Simulation summary

orthorhombic Ga2 Ge1 N4 Zn1 (space group #25) by DFT-LDA -> calculated band gap 0.51 eV [lab value: Ga2 Ge1 N4 Zn1 (alloy, P63mc): band gap 3.02 eV]
orthorhombic Ir1 Ru1 Y1 (space group #74), +3% biaxial (001) strain at constant perpendicular cell length by hybrid DFT (HSE06) -> calculated band gap 0.00 eV
rhombohedral ordered Ge0.4Sn0.6 (space group #160), +4.5% biaxial (0001) strain at constant perpendicular cell length by hybrid DFT (HSE06) -> calculated band gap 0.00 eV
Ga2PSb (space group C2/m) by hybrid DFT (HSE06) -> calculated band gap 0.00 eV